Computed values

SnF₃ [R3̄] by HSE → calculated lowest direct bandgap 4.75 eV
Li₂Tl₂SiO₄ [I4̄2m] by HSE → calculated lowest direct bandgap 3.90 eV
Bi₂MgO₃(TeO₃) [R3] by HSE → calculated lowest direct bandgap 3.86 eV
SrSn₂As₂ [P6₃mc] by r2SCAN+rVV10 → calculated lowest direct bandgap 0.25 eV
Ba₂H₂Te [P3̄m1] by r2SCAN+rVV10 → calculated lowest direct bandgap 2.29 eV
thallium pertechnetate [P2₁/c] by HSE → calculated lowest direct bandgap 3.25 eV, calculated E_gap with SO coupling 3.19 eV
NaLi₃FeH₆ [R3̄m] by r²SCAN → calculated lowest direct bandgap 2.18 eV
CsHBr2 [C2/m] by HSE → calculated lowest direct bandgap 5.55 eV
MgZnSbN₃ [P2₁] by HSE → calculated lowest direct bandgap 2.17 eV
K4Ti3S14 [C2/c] by HSE → calculated lowest direct bandgap 2.18 eV
triclinic silver dimolybdate by HSE → calculated lowest direct bandgap 3.13 eV; vs measured: smallest direct gap 2.71 eV (diffuse reflectance)
platinum(IV) oxide [P3̄m1] by HSE → calculated lowest direct bandgap 3.87 eV, mass density 8.93 g/cm^3, energy relative to competing phases 38 meV/atom; vs measured: PtO2 (hexagonal, P63/mmc): density 10.2 g/cm³
Na2ZrS3 [C2/m] by HSE → calculated lowest direct bandgap 2.85 eV
NaSH [P63mc] by r2SCAN+rVV10 → calculated lowest direct bandgap 3.61 eV
demicheleite-(Cl) (bismuth sulfide chloride) [Pnma] by HSE → calculated lowest direct bandgap 2.68 eV; vs measured: band gap 1.89 eV (experimental value quoted from Springer Materials)
Tl2P2S6 [Immm] by HSE → calculated lowest direct bandgap 2.66 eV
La₂GeI₂ [P3̄m1] by HSE → calculated lowest direct bandgap 0.74 eV
AcScSe₂S [Cmcm] by r²SCAN → calculated lowest direct bandgap 1.30 eV
Zn₄GaPS₄ [I4̄] by HSE → calculated lowest direct bandgap 2.80 eV
chalcopyrite-type NaPN₂ by HSE → calculated lowest direct bandgap 6.32 eV
Ba₂YBiO₆ [R3̄] by HSE → calculated lowest direct bandgap 3.80 eV
Be₅Sb₂Br₄ [P31m] by HSE → calculated lowest direct bandgap 2.99 eV
KNbB₂O₆ [Cm] by HSE → calculated lowest direct bandgap 5.41 eV
Ba₂ZnI₂Cl₄ [Fmm2] by HSE → calculated lowest direct bandgap 3.89 eV